{"compound": "Zr2N2Se", "space_group": "#194", "system": "under biaxial strain of +0.5% in the (0001) plane", "method": "PET-OMAD-S+D3(BJ) (machine-learned potential)", "minimum optical phonon frequency ω_min at the Γ point (imaginary modes negative) [cm-1]": 77.78}
{"compound": "NiPt2Pd", "space_group": "#123", "method": "r²SCAN-L", "formation enthalpy [eV per atom]": -0.1}
{"compound": "Pb2CdSnS4", "space_group": "#25", "method": "PET-MAD-S 1.6 (machine-learned potential)", "remark": "without LO-TO splitting", "top zone-centre optical mode [cm-1]": 235}
{"compound": "RbYS2", "space_group": "#194", "method": "HSE06+BSE", "lowest direct exciton binding energy [eV]": 0.589, "optical gap (lowest bright exciton) [eV]": 3.525, "index of refraction n at a wavelength of 589 nm accounting for electron-hole attraction": 2.384}
{"compound": "C54 TiSi2", "space_group": "Fddd", "system": "+1.2% uniaxial strain along [100]", "method": "DFT-PBEsol", "average DOS within approximately ±0.2 eV of the Fermi level [states/eV per atom]": 0.364, "strain-induced change in total energy [meV/atom]": 1.951, "uniaxial stress (tension positive) [GPa]": 3.580}
{"compound": "wurtzite ZnS", "space_group": "#186", "system": "under biaxial strain of +1% in the (10-10) plane", "experiment": "unstrained ZnS (P63mc): volume = 19.81 Å³/atom (diffraction)", "method": "DFT-r2SCAN", "volume [Å³/atom]": 20}
{"compound": "Zr3SiSe", "space_group": "#63", "system": "under biaxial strain of +0.8% in the (001) plane", "method": "DFT-PBEsol", "calculated energy gap [eV]": 0.0}
{"compound": "TiZr2Se3S3", "space_group": "P1", "system": "on the lattice of HfZr2Se3S3", "method": "rVV10", "remark": "without LO-TO splitting", "top zone-centre optical mode [cm-1]": 293}
{"compound": "Ti3Al", "space_group": "#194", "method": "PBEsol+DMFT", "largest persistent d-electron local moment in the paramagnet [μB]": 0.145, "highest instantaneous on-site magnetic moment of the d electrons [μB]": 1.671, "quasiparticle mass enhancement": 1.224}
{"compound": "Zn2SeTe", "space_group": "#156", "method": "DFT-r2SCAN", "electron effective mass m* [mₑ]": 0.13}
{"compound": "Hf2CSi", "space_group": "#194", "method": "DFT-r2SCAN", "formation enthalpy [eV per atom]": -0.9}
{"compound": "1T-SiTe2", "space_group": "P-3m1", "system": "+1.2% biaxial strain in the (0001) plane", "method": "DFT (LDA)", "calculated energy gap [eV]": 0.0}
{"compound": "InGa3AsSb3", "space_group": "#156", "method": "DFT-PBEsol", "minimum optical phonon frequency ω_min at the Γ point (imaginary modes negative) [cm-1]": 28.30}
{"compound": "InGaTe", "space_group": "#156", "method": "DFT-r2SCAN", "remark": "without LO-TO splitting", "top zone-centre optical mode [cm-1]": 134}
{"compound": "BiAsSe2Te", "space_group": "#11", "system": "pressurized to 3 GPa", "method": "HSE06+D3(BJ)", "calculated Eg^dir [eV]": 0.435}
{"compound": "RbLiHfF6", "space_group": "#149", "method": "DFT-PBEsol", "minimum optical phonon frequency ω_min at the Γ point (imaginary modes negative) [cm-1]": 60.55, "average electronic part of the relative permittivity": 1.999, "orientationally averaged refractive index in the long-wavelength limit": 1.414, "birefringence (ne − no)": -0.018}
{"compound": "Al2CO", "space_group": "#122", "method": "MS2", "remark": "doubtful: it includes the strain energy of another functional's geometry", "E − E(P-4m2) [meV/atom]": 0.08}
{"compound": "TiW3", "space_group": "#129", "method": "PBEsol+DMFT", "largest persistent d-electron local moment in the paramagnet [μB]": 0.245, "highest instantaneous on-site magnetic moment of the d electrons [μB]": 1.637, "quasiparticle mass enhancement": 1.118}
{"compound": "Ta2GaC MAX phase", "space_group": "#194", "system": "(0001) in-plane biaxial strain of +2.4%, no out-of-plane cell relaxation", "method": "AM05", "average DOS within approximately ±0.2 eV of the Fermi level [states/eV per atom]": 0.409, "strain-induced change in total energy [meV/atom]": 21.59, "average in-plane stress (σxx + σyy)/2 (tensile > 0) [GPa]": 9.974}
{"compound": "L12 NbRu3", "space_group": "#221", "system": "under biaxial strain of -0.8% in the (111) plane", "method": "r²SCAN+rVV10", "average DOS within approximately ±0.2 eV of the Fermi level [states/eV per atom]": 1.023, "mean magnitude of the group velocity on the Fermi surface [10⁵ m/s]": 5.161, "strain-induced change in total energy [meV/atom]": 3.607, "average in-plane stress (σxx + σyy)/2 (tensile > 0) [GPa]": -5.043}
{"compound": "RbO2Cl", "space_group": "#63", "method": "r²SCAN+D4", "volume [Å³/atom]": 20}
{"compound": "L12 PdCu3", "space_group": "Pm-3m", "system": "at 4.5 GPa", "method": "DFT-HSE06", "minimum optical phonon frequency ω_min at the Γ point (imaginary modes negative) [cm-1]": 151.1}
{"compound": "Si2CGe", "space_group": "#115", "system": "-1.5% uniaxial strain parallel to [100]", "method": "r²SCAN+SOC", "average DOS within approximately ±0.2 eV of the Fermi level [states/eV per atom]": 0.059}
{"compound": "Rb2CsIrO6", "space_group": "#225", "method": "DFT-PBEsol", "formation enthalpy [eV per atom]": -1.0}
{"compound": "HgCPN", "space_group": "P21/m", "method": "r²SCAN+rVV10", "electron effective mass m* [mₑ]": 0.85}
{"compound": "YInS2", "space_group": "#166", "system": "using the ScInS2 cell parameters", "method": "DFT-HSE06", "remark": "without LO-TO splitting", "top zone-centre optical mode [cm-1]": 296}
{"compound": "omega-Zr", "experiment": "density = 6.59 g/cm³ (ω), a = 5.036, c = 3.109 Å (ω (hexagonal), metastable after pressure release)", "method": "DFT-r2SCAN", "theoretical density [g/cm3]": 6.547, "nearest-neighbor distance averaged over all atoms [Å]": 2.992, "a [Å]": 5.039, "cell parameter along the c axis [Å]": 3.157, "mean distance between the Zr site and its first-shell neighbors [Å]": 3.217}
{"compound": "Ba2SiS4", "space_group": "P21/m", "method": "DFT-r2SCAN", "volume [Å³/atom]": 27}
{"compound": "Zr2Co2NiPd", "space_group": "#12", "method": "DFT-PBEsol", "elastic Debye temperature θD [K]": 431.1}
{"compound": "CaAl2Si2-type BaMg2As2", "space_group": "#164", "method": "DFT-r2SCAN", "minimum optical phonon frequency ω_min at the Γ point (imaginary modes negative) [cm-1]": 90.91, "κl,avg (300 K) [W/m-K]": 6.630, "κL (⊥ c, 300 K) [W/m-K]": 7.163, "phonon thermal conductivity along the c-axis at 300 K [W/m-K]": 5.562, "Tr(κL)/3 at 300 K with zero isotopic mass variance [W/m-K]": 6.717}
{"compound": "BiInS3", "space_group": "R-3", "method": "DFT-PBEsol", "average electronic part of the relative permittivity": 11.49, "orientationally averaged refractive index in the long-wavelength limit": 3.390}
{"compound": "LaSc4", "space_group": "#139", "system": "ε = +2.4% along [001], all other strain components zero", "method": "DFT-PBEsol", "remark": "without LO-TO splitting", "top zone-centre optical mode [cm-1]": 197}